- rhombohedral GaCd3Au3 (space group R3c), without spin polarization: r2SCAN V/N 19.7 Å³/atom
- Ca2Si (space group Fm-3m): r2SCAN V/N 30.6 Å³/atom
- tetragonal Rh2CaAs2 (space group I4/mmm): r2SCAN V/N 17.9 Å³/atom
- tetragonal Mn3La4O12 (space group I4/m): PBE V/N 12.1 Å³/atom
- hexagonal Ti4ZrHf (space group P6/mmm): r2SCAN V/N 19.1 Å³/atom
- GaCsS2-mC16 (space group C2/c): r2SCAN V/N 31.6 Å³/atom; vs measured: volume = 30.83 Å³/atom (diffraction)
- monoclinic manganese dioxide (MnO2) (space group P2/m): r²SCAN+U V/N 10.2 Å³/atom; vs measured: MnO2 (P42/mnm): volume = 9.24 Å³/atom (diffraction)
- monoclinic NiK5Si2O8 (space group Cc): r²SCAN+U V/N 17.2 Å³/atom
- Cd3O2Cl2 (space group P21/c): r2SCAN V/N 18.5 Å³/atom
- Ac7Pt4As6 (space group R-3m): r2SCAN V/N 28.5 Å³/atom
- trigonal Mg2CeGe2 (space group P-3m1): PBE V/N 23.9 Å³/atom
- orthorhombic AlMgCaF7 (space group Imma): r2SCAN V/N 12.3 Å³/atom
- monoclinic Ta2LuO5N (space group C2): PBE V/N 12.2 Å³/atom
- hexagonal Al3RuZr2 (space group P6_3/mmc): r2SCAN V/N 17.1 Å³/atom
- monoclinic RuRb2Cl4F2 (space group C2/m): r²SCAN+rVV10 V/N 24.3 Å³/atom
- orthorhombic Bi2CaSrCs2 (space group Pmc2_1): r²SCAN+rVV10 V/N 43.0 Å³/atom